Computed values

r²SCAN predicts that tetragonal NiCu3Ti12 (I4/mmm) (+2% uniaxial strain along [110]) has a lattice constant a of 5.835 Å, a lattice constant c of 14.71 Å, a density of 5.466 g/cm³, a mean distance to the nearest neighbour of 2.693 Å, a shortest distance from Ni to its first shell of neighbours of 2.629 Å and a longest distance from Ni to its first shell of neighbours of 2.917 Å. HSE06 predicts that tetragonal Sc2Sr2O5 (P4/mmm) (-1% uniaxial strain along [100]) has a mean electron effective mass of 0.75 electron masses. PBEsol gives orthorhombic NiRh2Cs2S4 (Cmme) an energy relative to the Fmmm order of -14.94 meV/atom. r²SCAN predicts that E-phase NiTiSi has a lattice constant a of 6.131 Å, a lattice constant b of 3.643 Å, a lattice constant c of 6.970 Å, a density of 5.745 g/cm³, a mean distance to the nearest neighbour of 2.385 Å and a shortest distance from Ti to its first shell of neighbours of 2.574 Å. In the lab, NiTiSi (Pnma) shows a = 6.148, b = 3.67, c = 7.017 Å (diffraction, on the paper's own axes). HSE06 gives tetragonal AlMn3Ta2 (P4/mmm) (-3.6% biaxial strain in the (110) plane) a density of states within about 0.2 eV of the Fermi level of 0.214 states/eV per atom, a spin polarisation near the Fermi level of -57.53 % and a largest spin moment on one atom of 1.484 μB. LDA gives trigonal SnV2O6 (P-31m) (spins alternating (11-20) planes) (remark: doubtful: it includes the strain energy of another functional's geometry) an energy relative to the ferromagnetic start of -35.30 meV per V atom. PBEsol predicts that tetragonal GaCuPd2 (P4/mmm) has a density of states within about 0.2 eV of the Fermi level of 0.184 states/eV per atom and a mean Fermi velocity of 6.254 10⁵ m/s. r²SCAN gives monoclinic Si3Se4 (C2/m) a density of states within about 0.2 eV of the Fermi level of 0.294 states/eV per atom. MN15 predicts that orthorhombic YSeCl (Pmmn) has a calculated smallest direct gap of 4.676 eV. r2SCAN+rVV10 gives rhombohedral Sn2Si5C4Ge3 (R3m) (at 1.5 GPa) a volume of 16.1 Å³ per atom. r²SCAN predicts that tetragonal Ga2CdCoSr (P4/mmm) (on the lattice of SrCoZnGa2) (remark: doubtful: the cells may be in different spin or electronic states, so their differences needn't come from the stated change) has a reflectance at 589 nm of 49.50 %, a refractive index at 589 nm of 4.249, an extinction coefficient at 589 nm of 2.471, a refractive index at 193 nm of 1.162 and an extinction coefficient at 193 nm of 1.949. PBEsol predicts that tetragonal Sn3PdBa (I4mm) has a density of states within about 0.2 eV of the Fermi level of 0.348 states/eV per atom.